r²SCAN run on WSiC2 (Cm), +0.5% uniaxial strain along [100] finished: lattice constant a = 27.05 Å, lattice constant b = 3.082 Å, lattice constant c = 5.592 Å, density = 8.419 g/cm³, mean distance to the nearest neighbour = 1.921 Å, shortest distance from C to its first shell of neighbours = 1.829 Å
PBE+D3 run on Zn2Ge2AsP3 (C2) finished: hole mass (harmonic mean over directions) = 0.174 m_e
r²SCAN run on aluminium antimonide (P4/mmm, No. 123), on the lattice of GaSb (remark: doubtful) finished: mean Fermi velocity = 10.20 10⁵ m/s
GGA-PBEsol run on ordered Sn0.5Ge0.1Si0.4 (R3m, No. 160), -1% biaxial strain in the (11-20) plane finished: strain normal to the (11-20) plane = 0.976 %
GGA-PBEsol run on WSSe, sheet, +0.75% biaxial strain in its plane (remark: doubtful) finished: ionization potential = 5.85 eV
SevenNet-l3i5 (machine-learned potential) run on PdNiGe2 (P21/m) finished: formation energy = -0.37 eV/atom
PBE+D3(BJ) run on Al2NP (R3m, No. 160), -0.5% uniaxial strain along [11-20] finished: lattice constant c = 17.37 Å, density = 2.772 g/cm³, mean distance to the nearest neighbour = 2.022 Å, shortest distance from Al to its first shell of neighbours = 1.899 Å, longest distance from Al to its first shell of neighbours = 2.057 Å, mean transverse strain = 0.153 %
r²SCAN run on beta-cobalt monoaluminide, at 2.5 GPa finished: volume = 11.1 Å³/atom
MACE-MPA-0+D3(BJ) (machine-learned potential) run on M'-type yttrium orthotantalate finished: formation energy = -3.48 eV/atom [observed: formation enthalpy = -2067 kJ/mol (M' monoclinic, powder, 298 K, oxide melt solution calorimetry with literature oxide enthalpies)]
PET-OMat-S (machine-learned potential) run on GaSnZr6 (P-6m2, No. 187) finished: volume = 21.6 Å³/atom
HSE06@PBE run on bismuth trichloride, nanosheet finished: ionization potential = 8.32 eV
PBE+D3(BJ) run on Al4SSeTe2 (P3m1, No. 156) finished: lowest optical phonon at the zone centre (negative if imaginary) = 22.85 cm⁻¹